Simulation summary

PBE run on hexagonal TiSiC2 (10-10) [P63mc], 8.3 Å thick finished: electron affinity χ = 2.88 eV
LDA+SOC run on 3R-molybdenum diselenide, 2D sheet, 3-layer-thick film (remark: doubtful) finished: electron affinity χ = 4.25 eV
PBE+D3(BJ) run on rhombohedral ordered AlP0.6As0.4 (11-20) [R3m], 5.9 Å thick finished: electron affinity χ = 5.08 eV
HSE06 run on WMo2S6 (tungsten molybdenum sulfide), 2D sheet finished: electron affinity χ = 4.00 eV
LAK run on antifluorite sodium sulphide (111), 3.8 Å thick finished: electron affinity χ = 1.51 eV
rVV10 run on trigonal MoSSe [P3m1], 2D sheet, 3-layer-thick film (remark: doubtful) finished: electron affinity χ = 4.05 eV
r2SCAN+rVV10 run on monoclinic W4S3O5 [Cm], 2D sheet, 2-layer-thick film (remark: doubtful) finished: electron affinity χ = 3.94 eV
PBE run on orthorhombic zinc monoantimonide (001), 12.3 Å thick finished: electron affinity χ = 4.21 eV
PBE run on monoclinic CdSn2O3 (cadmium tin oxide) [C2/m], (100) face, 13.7 Å thick finished: electron affinity χ = 2.93 eV
PBE run on tetragonal In2AlSb3 (indium aluminum antimonide) [I-4m2], (100) face, 4.6 Å thick finished: electron affinity χ = 3.80 eV
HSE06@PBE run on trigonal barium zirconium sulfide (11-20) [P3m1], 6.7 Å thick finished: electron affinity χ = 3.13 eV
PBE run on rhombohedral ordered Mg2Si0.5Ge0.5 (11-20) [R-3m], 4.5 Å thick finished: electron affinity χ = 3.32 eV
HSE06@PBE run on wurtzite CdTe [P63mc], (11-20) surface, 9.2 Å film finished: electron affinity χ = 3.45 eV [lab value: CdTe (F-43m): electron affinity = 4.28 eV]
PBE+D3(BJ) run on SnSiGe2 [R3m], (11-20) surface, 4.1 Å film, hydrogen-capped finished: electron affinity χ = 2.88 eV
PBEsol run on pyrite-type ZnSe2 [Pa-3], (110) surface, 8.8 Å film finished: electron affinity χ = 4.31 eV
SCAN run on SiP, neutral Si-on-P antisite (site 1 of 3) in a sheet, 36-atom cell (remark: doubtful) finished: electron affinity χ = 4.93 eV
revPBE+D3(BJ) run on In2SeS [P3m1], sheet, 3 layers (remark: doubtful) finished: electron affinity χ = 4.70 eV
LDA run on trigonal In3PAs2 (11-20) [P3m1], 6.5 Å thick finished: electron affinity χ = 4.62 eV
WC run on θ-aluminum oxide (100), 11.5 Å thick finished: electron affinity χ = 2.77 eV [lab value: Al2O3 (phase not stated): electron affinity = 1 eV]
LDA run on In5GaAs6 [Cm], (010) surface, 6.5 Å film finished: electron affinity χ = 4.50 eV
PBE run on trigonal Ag2LiCl2Br (11-20) [P3m1], 3.8 Å thick finished: electron affinity χ = 3.45 eV
HSE06 run on orthorhombic In2GaSb3 (indium gallium antimonide) [Imm2], (100) face, 9.0 Å thick finished: electron affinity χ = 3.62 eV
r2SCAN run on tetragonal ordered MgS0.5Se0.5 (110) [P4/mmm], 10.6 Å thick finished: electron affinity χ = 2.67 eV
HSE06+D3(BJ) run on trigonal LaY3O6 (lanthanum yttrium oxide) [P3m1], (11-20) face, 7.4 Å thick finished: electron affinity χ = 1.14 eV
PBEsol run on monoclinic AgBP2S6 [C2], 2D sheet, 3-layer-thick film finished: electron affinity χ = 4.65 eV
PBE run on orthorhombic ordered In0.5Ga0.5S (100) [Pmn21], 9.4 Å thick finished: electron affinity χ = 4.40 eV
HSE06@PBE run on trigonal ordered Cd0.5Zn0.5Se (11-20) [P3m1], 4.2 Å thick finished: electron affinity χ = 3.44 eV
PBEsol run on monoclinic GeSi2N4 (010) [P21/m], 6.0 Å thick finished: electron affinity χ = 4.55 eV
optB88-vdW run on 1T-hafnium disulfide [P-3m1], 2D sheet, 2-layer-thick film finished: electron affinity χ = 5.42 eV
HSE06 run on rutile TiO2 [P42/mnm], (110) surface, 9.6 Å film finished: electron affinity χ = 5.52 eV [lab value: TiO2 (rutile, P42/mnm): electron affinity = 3.9 eV (approximate)]
PW91 run on alpha-NaFeO2-type SrHfN2 (11-20), 6.6 Å thick finished: electron affinity χ = 1.07 eV
HSEsol run on rhombohedral GeCr2SiTe6 [R3], 2D sheet, 1L nanosheet finished: electron affinity χ = 4.20 eV